Simulation summary

Rb2LiRhF6 in Fm-3m by DFT (r2SCAN) (remark: without LO-TO splitting) → ω_max(Γ) 524 cm^-1
AlTe in R-3m, -1.5% biaxial strain in the (0001) plane by rev-vdW-DF2 → calculated E_g^dir 1.776 eV
rhombohedral PbZnAs2 in R3m by DFT-PBEsol → D(E) averaged from about 0.2 eV below to about 0.2 eV above E_F 0.140 states/eV per atom, polycrystalline shear modulus in the Voigt-Reuss-Hill approximation 22.59 GPa, modulus of elasticity (Hill average) 59.38 GPa, elastic stiffness coefficient c11 92.98 GPa, elastic stiffness coefficient c12 41.85 GPa, elastic stiffness coefficient c13 28.62 GPa
tetragonal ZnCu2Hf3 in P4/mmm by DFT (LDA) → D(E) averaged from about 0.2 eV below to about 0.2 eV above E_F 1.268 states/eV per atom, highest spin moment of any atom 0.000 Bohr magnetons
orthorhombic Al2CoY in Cmcm, uniaxial strain ∥ [100]: +0.5% by DFT-PBEsol (remark: without LO-TO splitting) → ω_max(Γ) 348 cm^-1
monoclinic InScTe3 in P21/m by DFT-PBEsol → electron band mass 0.50 mₑ
monoclinic SnZrHf2Se8 in C2/m by DFT (r2SCAN) → D(E) averaged from about 0.4 eV below to about 0.4 eV above E_F 0.166 states/eV per atom
tetragonal Zn4SSe2Te in I-42m by BEEF-vdW → elastic stiffness coefficient c13 42.37 GPa, elastic stiffness coefficient c33 74.78 GPa, elastic stiffness coefficient c44 36.39 GPa, ν_VRH 0.287, longitudinal sound speed in the polycrystalline material 4.251 km s⁻¹, polycrystalline shear wave velocity 2.323 km s⁻¹
tetragonal Cu2Hf2Si2AsP in P4mm by hybrid DFT (HSE06) → lowest optical phonon frequency at Γ (imaginary shown as negative) 87.89 cm^-1
Pt2TeSSe2 in C2/m by rVV10 → average volume per atom 23.0 A^3/atom
orthorhombic HgPd2Zr in Fmmm by PET-OMAD-S (machine-learned potential) → highest Gamma-point phonon wavenumber of the calculated cell 192.7 cm^-1
trigonal In3BN3P in P3m1 by r2SCAN+SOC → average volume per atom 14.8 A^3/atom
rhombohedral Pt2Nb3Ta3 in R32 by SevenNet-0 (machine-learned potential) (remark: without LO-TO splitting) → ω_max(Γ) 199 cm^-1
tetragonal Co8Cr in I4/mmm by PET-OMat-S (machine-learned potential) → E_form 0.05 eV atom⁻¹
BaPbLu4O8 in Amm2, -1.5% biaxial strain in the (001) plane by CHGNet 0.3.0 (machine-learned potential) → strain energy E_s 3.665 meV atom⁻¹, half-trace of the in-plane stress tensor (compression negative) -2.628 GPa
orthorhombic boron monoselenide in Fmm2 by RPA@r2SCAN → structural energy difference relative to the R-3m form 19.67 meV atom⁻¹
TaPd2 in Immm by DFT (r2SCAN) → average volume per atom 15.5 A^3/atom; vs experiment: volume = 15.36 Å³/atom (diffraction)
tetragonal PdRb2H2 in I4/mmm, same cell size and shape as Cs2PdH2 by optB86b-vdW → calculated E_g 1.10 eV
MgHgS2 in P-4m2, at 2 GPa by DFT-PBEsol → average volume per atom 23.2 A^3/atom
Pb4Zn2Se5Te in P-3m1 by DFT (LDA) (remark: doubtful: it includes the strain energy of another functional's geometry) → E_form -0.41 eV atom⁻¹
trigonal Ga2ZnAu2 in P-3m1 by MACE-MPA-0 (machine-learned potential) → elastic stiffness coefficient c44 12.38 GPa, ν_VRH 0.419, longitudinal sound speed in the polycrystalline material 2.805 km s⁻¹, polycrystalline shear wave velocity 1.049 km s⁻¹, θ_D from elastic constants 133.7 K
tetragonal Pt3PdCo4 in I4/mmm by MACE-MPA-0 (machine-learned potential) → θ_D from elastic constants 378.4 K
orthorhombic SnSr3S4 in Pmm2, at 6 GPa by vdW-DF (remark: doubtful) → calculated E_g^dir 0.825 eV
monoclinic Pt2Ta2HfS10 in C2/m, (100) biaxial strain, ε = -0.75% by rVV10 → calculated E_g 0.00 eV